{"formula": "Sc3CoAg2", "sg": "Cmmm", "case": "+1.2% biaxial strain in the (001) plane", "xc": "DFT (PBEsol)", "V/N [Å^3/atom]": 18}
{"formula": "TiAl7", "sg": "Fm-3m, No. 225", "case": "(001)-plane biaxial strain: -1%", "xc": "OFR2", "V/N [Å^3/atom]": 16}
{"formula": "SrPb5Te6", "sg": "C2/m, No. 12", "case": "(001)-plane biaxial strain: -1.5%", "xc": "DFT (PBEsol)", "V/N [Å^3/atom]": 34}
{"formula": "TiAlB4", "sg": "P6/mmm, No. 191", "case": "(11-20)-plane biaxial strain: +1.5%", "xc": "DFT (r2SCAN)", "V/N [Å^3/atom]": 9}
{"formula": "NaCrSe2", "sg": "P-3m1", "case": "at 4.5 GPa", "xc": "DFT-LDA", "V/N [Å^3/atom]": 18, "measured": "NaCrSe2 (R-3m) at ambient pressure: volume 20.50 Å³/atom (300 K, diffraction)"}
{"formula": "Sc2MnTeO8", "sg": "Cmmm, No. 65", "case": "spin-unpolarized", "xc": "DFT (r2SCAN)", "V/N [Å^3/atom]": 11}
{"formula": "Ga4NPAs2", "sg": "Pmm2", "xc": "SOGGA11", "V/N [Å^3/atom]": 19}
{"formula": "MoCoGe", "sg": "Pnma, No. 62", "case": "pressure: 4 GPa", "xc": "DFT (r2SCAN)", "V/N [Å^3/atom]": 13}
{"formula": "antifluorite dilithium sulfide", "xc": "MACE-MPA-0 (machine-learned potential)", "V/N [Å^3/atom]": 16, "measured": "volume 15.62 Å³/atom (diffraction)"}
{"formula": "CsRbPdGe2", "sg": "P-6m2, No. 187", "xc": "PET-OMat-S (machine-learned potential)", "V/N [Å^3/atom]": 46}
{"formula": "In3AuO6", "sg": "P-1, No. 2", "case": "pressure: 2 GPa", "xc": "SevenNet-0+D3(BJ) (machine-learned potential)", "V/N [Å^3/atom]": 12}
{"formula": "TlTeS", "sg": "P21/c", "xc": "DFT (r2SCAN)", "V/N [Å^3/atom]": 30}
{"formula": "Y2ScNi9", "sg": "R-3m, No. 166", "xc": "DFT (PBEsol)", "V/N [Å^3/atom]": 13}
{"formula": "Ba4C2N4Br2ICl", "sg": "P1, No. 1", "xc": "DFT (PBEsol)", "V/N [Å^3/atom]": 26}
{"formula": "NaCl-type strontium monoxide", "xc": "DFT (PBEsol)", "V/N [Å^3/atom]": 17, "measured": "volume 14.99 Å³/atom (diffraction)"}
{"formula": "Fe3B2", "sg": "P4/mbm", "xc": "PET-OMat-S (machine-learned potential)", "V/N [Å^3/atom]": 9}